Computed values

crystal	symmetry	system	method	result	measured
InAlSb2	P-4m2, tetragonal	cell parameters taken from GaAlSb2	r²SCAN	mean electron mass 0.26 m_e	-
NbSiAs	P4/nmm	+2% biaxial strain in the (001) plane	PBEsol	lattice constant a 3.544 Å; lattice constant c 7.795 Å; density 6.646 g/cm³; mean distance to the nearest neighbour 2.625 Å; shortest distance from As to its first shell of neighbours 2.705 Å; longest distance from As to its first shell of neighbours 3.071 Å	unstrained NbSiAs (P4/nmm): a = 3.491, c = 7.899 Å
SiGe	P-6m2	+1.2% biaxial strain in the (0001) plane	PBE	volume 22.6 Å³/atom	-
Ti2NbB6	R-3m, rhombohedral	-	PET-OMAD-S (machine-learned potential)	shear modulus (Hill average) 229.0 GPa; Young's modulus (Hill average) 516.2 GPa; highest zone-centre vibration of the computed cell 881.6 cm⁻¹; energy of mixing from TiB2 and NbB2 in the P6/mmm structure -15.13 meV/atom; Poisson's ratio (Hill average) 0.127; longitudinal speed of sound in a polycrystal 9.934 km/s	-